Computed values

Crystal; Symmetry; Case; experimental value; Method; Remark; Result
C; C2/m; -; C (Fd-3m): smallest direct gap = 7.3 eV (ultraviolet reflectance with Kramers-Kronig analysis); DFT-LDA; -; computed smallest direct gap 4.640 eV
Cs4Rb2SbP; P-6m2; at the lattice parameters of Cs4K2SbP; -; HSE; -; computed smallest direct gap 0.864 eV
cubic double perovskite Sr2AlNbO6; -; +3.6% strain along the [111] axis, no transverse cell relaxation; -; HSE; -; "computed smallest direct gap 4.451 eV; energy relative to the unstrained cell 15.96 meV/atom; uniaxial stress, positive in tension 11.73 GPa"
Cs2SnCl4I2; I4/mmm; -; -; HSEsol; -; computed smallest direct gap 2.255 eV
BaPbAl4S8; P422; biaxial ε∥ = -1.5%, (100) plane; -; Hartree-Fock; -; computed smallest direct gap 10.03 eV
SrGeOSe2; P212121; -; band gap = 3.16 eV (UV-vis diffuse reflectance); CAM-B3LYP; -; computed smallest direct gap 6.201 eV
α-AgGaO2; -; uniaxially strained by -0.8% along [0001]; unstrained AgGaO2 (Pna21): band gap = 2.19 eV (powder); HSE; -; "computed smallest direct gap 3.570 eV; energy relative to the unstrained cell 1.035 meV/atom; uniaxial stress, positive in tension -3.315 GPa"
MgCd2Zn3S6; P3m1; biaxial ε∥ = +1%, (11-20) plane; -; GW (G0W0@PBE); -; computed smallest direct gap 2.386 eV
NaCaTlSi; F-43m; -; -; HISS; -; computed smallest direct gap 0.394 eV
Zn5In2S8; I-4m2; -; Zn5In2S8 (P3m1): band gap = 2.88 eV (powder, diffuse reflectance); HSE; -; computed smallest direct gap 2.654 eV
Na5AuAs2; R-3m; -; -; B1WC; -; computed smallest direct gap 1.592 eV
Bi4Sc4Se8TeS3; Pm; at the lattice parameters of Bi4As4Se8TeS3; -; r2SCAN0; -; computed smallest direct gap 2.026 eV
stannite-type Cu2ZnGeSe4; -; biaxial ε∥ = +1%, (100) plane; unstrained Cu2ZnGeSe4 (I-4): band gap = 1.38 eV (powder, diffuse reflectance); CAM-B3LYP; -; "computed smallest direct gap 3.348 eV; energy relative to the unstrained cell 1.177 meV/atom; mean in-plane stress, positive in tension 0.839 GPa"
tetragonal AgGaS2; -; biaxially strained by +3.6% in the (100) plane, cell otherwise fixed; unstrained AgGaS2 (I-42d): band gap = 2.7 eV (300 K, thermal gap); r2SCAN0; -; "computed smallest direct gap 2.978 eV; median energy of the optical transitions 7.753 eV"
C32H30O8S2; P-1; external pressure of 1 GPa; -; HISS; -; "computed smallest direct gap 1.283 eV; hole mass (harmonic mean over directions) 5.724 m_e"
BaSbO3; C2/m; +2.25% strain along the [001] axis, no transverse cell relaxation; unstrained BaSbO3 (breathing-distorted cubic perovskite, Fm-3m): smallest direct gap = 2.54 eV (powder, 300 K, diffuse reflectance spectroscopy); mTASK; -; computed smallest direct gap 2.383 eV
ordered CdS0.6Se0.4; Cm; -; -; DFT-LDA; -; computed smallest direct gap 0.499 eV
hexagonal K3Bi; P6_3/mmc; -; -; HSE06@PBE; -; computed smallest direct gap 0.608 eV
Ca2ZnNSb; P21/m; +0.5% biaxial strain in the (100) plane; -; SCAN0; -; computed smallest direct gap 2.261 eV
AgC4N3; Ima2; external pressure of 6 GPa; -; HSE06+D3(BJ); -; computed smallest direct gap 4.191 eV
Rb2ScAlF4Cl4; I4/mmm; -; -; DSH; -; computed smallest direct gap 8.896 eV
Cu2HgSnSTe3; Cm; +3% uniaxial strain along [010], other dimensions held; -; HSE; doubtful; computed smallest direct gap 0.316 eV
LuInS3; Cmc21; on the lattice of ScInS3; -; rev-vdW-DF2; -; computed smallest direct gap 1.748 eV
PbSe; I-43m; -; PbSe (rocksalt, Fm-3m): smallest direct gap = 0.29 eV (300 K, direct); GW (G0W0@HSE06); -; "computed smallest direct gap 3.471 eV; median energy of the optical transitions 6.028 eV"